Calculated properties

crystal  symmetry  functional  volume [Å^3/atom]  lab value
CuSeO4·5H2O  P-1  r2SCAN+rVV10  8.7  -
Li₃Cm(BO₃)₂  P2₁/c  r²SCAN  10.7  -
Mn1 S2  P6₃mc  r2SCAN+rVV10  18.3  Mn1 S2 (Pa-3): volume = 18.76 Å³/atom (diffraction)
Ru1 Ta1 Zr1  Cmcm  r²SCAN  17.6  -
Ga4 La2 Mg1 Rh3  P4̄m2  r²SCAN  19.6  -
Ag2 Au4 Zn1  Cmmm  r²SCAN  17.2  -
Sc2Fe2CP2  C2/m  r²SCAN  13.1  -
Ni1 Sc8 Zn2  C2/m  r²SCAN  20.8  -
B4 Mg1 Ni1  Pbam  r²SCAN  8.6  -
Mg2Au3Zn5  Cmc21  r²SCAN  16.8  -
Ba2 Cu1 Zn1  P6₃/mmc  r2SCAN+rVV10  36.3  -
Li14Mn2S9  P-3  r²SCAN  16.9  -
Br5 In1 Rb2 Sn1  Cmc2₁  r2SCAN+rVV10  35.5  -
La1 Se5 Th4  C2/m  r2SCAN+rVV10  26.3  -
BaSr3Ga2  Pmc21  r²SCAN  39.2  -
Ag1 Au6 Ba12  Im3̄  r²SCAN  42.5  -
AuCu3-type LuPt₃  -  r²SCAN  16.6  volume = 16.33 Å³/atom (diffraction)
Cu1 Mo1 P2  P6₃/mmc  r²SCAN  14.4  -
Nb6PtAg  Pm-3  r²SCAN  17.5  -
Br1 Cs2 I5 Nb1  I4mm  r2SCAN+rVV10  41.1  -
LaAl2CmO6  Imm2  r²SCAN  10.8  -
Mg8 Pd1 Zn3  P2  r²SCAN  19.1  -
Fe2 Ga1 Zr6  Immm  r²SCAN  19.9  -
La6Au2N  P21/c  r²SCAN  29.8  -